Simulation summary

DD-RSH-CAM run on Zn2HgPbTe2Se2 [No. 1] finished: calculated lowest direct bandgap = 2.117 eV
hybrid DFT (HSE06) run on Cu5Ir3Ti8 [No. 99], fixed Ti8Co3Cu5 cell finished: calculated E_g = 0.00 eV
DD-PBE0 run on delafossite CuScO2 [No. 166] finished: calculated E_g = 3.66 eV; vs measured: optical gap 3.88 eV (3-layer polytype, powder, UV-vis absorption spectra)
AM05 run on HgPb2SeTe2 [No. 139] finished: electronic DOS in a window of about ±0.2 eV centered on the Fermi energy = 0.233 states/eV per atom